First-principles data

PBEsol run on Ca2Ge2TeSe3 (Pm) finished: bulk modulus = 53 GPa
vdW-DF2 run on Nb2GaC (R3m) finished: volume = 15.5 Å³/atom
HSE06+D3(BJ) run on NbTe2IBr (P-1) (remark: without LO-TO splitting) finished: highest zone-center phonon frequency = 277 cm-1
PET-OMAD-S (machine-learned potential) run on M'-LuTaO4 (P2/c) finished: Poisson's ratio (Hill average) = 0.307, longitudinal speed of sound in a polycrystal = 4.575 km/s, transverse speed of sound in a polycrystal = 2.416 km/s, elastic Debye temperature = 346.8 K
HSE06 run on HfZrTi2N4 (I4/mmm) finished: calculated band gap = 0.00 eV
PBEsol run on Pd3In (Pm-3m), uniaxially strained by +2% along [001] (remark: without LO-TO splitting) finished: highest zone-center phonon frequency = 205 cm-1
HSE06 run on In2Al2NAs3 (P3m1) (remark: without LO-TO splitting) finished: highest zone-center phonon frequency = 524 cm-1
HSE06 run on Fe2CrCSn (P4/mmm), uniaxially strained by +1.5% along [001] (remark: doubtful) finished: lowest optical phonon at the zone centre (negative if imaginary) = 117.2 cm⁻¹
HSE06 run on AlSiCN (P3m1) finished: calculated band gap = 4.50 eV
r2SCAN+D4 run on MgBe2SeS2 (Cc) finished: volume = 17.7 Å³/atom
r2SCAN+SOC run on Sn2PbSSeTe (I4mm) finished: energy of mixing from Pb3SSeTe and Sn3SSeTe in the I4mm structure = -9.108 meV/atom
r2SCAN run on AlSn3Cu2 (Fmm2), uniaxially strained by -2.4% along [010] finished: density of states within about 0.2 eV of the Fermi level = 0.331 states/eV per atom, energy relative to the unstrained cell = 3.437 meV/atom, uniaxial stress, positive in tension = -2.324 GPa
vdW-DF3-opt1 run on Y2H2SeS3 (Pm), uniaxially strained by +1.5% along [010], zero transverse strain finished: calculated smallest direct gap = 2.183 eV
HSE06 run on LaRhAsF (P4/nmm) finished: volume = 17.6 Å³/atom
PBEsol run on NaNbO2 (R3m) finished: bulk modulus = 156 GPa
HSE06 run on BaMg4Sn2Si (P4/mmm) finished: volume = 26.2 Å³/atom
r2SCAN run on In4GaAs5 (R3m) finished: formation energy = -0.39 eV/atom
PET-OMat-S (machine-learned potential) run on In2Ga2AsSb3 (Pm) finished: bulk modulus = 42 GPa
PET-OMAD-S (machine-learned potential) run on TaNbN2 (Pmc2_1) finished: formation energy = -0.91 eV/atom
LDA run on VIrCo (P6_3/mmc), +0.75% biaxial strain parallel to (0001) finished: density of states within about 0.2 eV of the Fermi level = 0.700 states/eV per atom, energy relative to the unstrained cell = 2.616 meV/atom, mean in-plane stress, positive in tension = 5.137 GPa
PET-OMat-S+D3(BJ) (machine-learned potential) run on Hg3SSe2 (Cmc2_1) finished: lowest optical phonon at the zone centre (negative if imaginary) = 18.46 cm⁻¹
B3LYP+SOC run on Na2BaSnCl6 (R3) finished: calculated band gap = 5.13 eV
rVV10 run on MnPbSeTe (P4mm) (remark: not the ground state) finished: net magnetic moment = 1.25 μB/atom
HSE03 run on Mg3ZnSeTe3 (Pm) finished: calculated band gap = 2.18 eV
r2SCAN+D3(BJ)-ATM run on KTiF5 (Immm) finished: formation energy = -3.56 eV/atom
r2SCAN run on InAlS3 (R3c), -4.5% uniaxial strain along [0001] finished: lattice constant a = 6.391 Å, lattice constant c = 16.16 Å, density = 4.149 g/cm³, mean distance to the nearest neighbour = 2.415 Å, shortest distance from Al to its first shell of neighbours = 2.387 Å, longest distance from Al to its first shell of neighbours = 2.475 Å
LDA (VWN) run on Zr5In (Cmmm) (remark: doubtful: the average over energy may be far from the value at the Fermi level itself, and can even change the other way) finished: density of states within about 0.2 eV of the Fermi level = 1.200 states/eV per atom
r2SCAN+rVV10 run on MgZn4Se3Te2 (R3m) finished: formation energy = -0.75 eV/atom
LDA run on KBaTa2O6 (Fm-3m) (remark: doubtful: it includes the strain energy of another functional's geometry) finished: formation energy = -3.22 eV/atom
LDA run on Ta5VN6 (P-6) (remark: doubtful) finished: density of states within about 0.4 eV of the Fermi level = 0.169 states/eV per atom
HSE06 run on Si3N2O3 (Cmcm) (remark: doubtful: it relaxed to a cell whose proportions differ from the given one's by over 8%) finished: calculated smallest direct gap = 4.971 eV, hole mass (harmonic mean over directions) = 0.979 m_e, shear modulus (Hill average) = 126.4 GPa, Young's modulus (Hill average) = 318.5 GPa, Poisson's ratio (Hill average) = 0.259, longitudinal speed of sound in a polycrystal = 10.27 km/s
SCAN run on SiC (P42/mnm), +0.8% biaxial strain in the (001) plane finished: volume = 10.9 Å³/atom; vs experiment: unstrained SiC (R3m): volume = 10.33 Å³/atom (diffraction)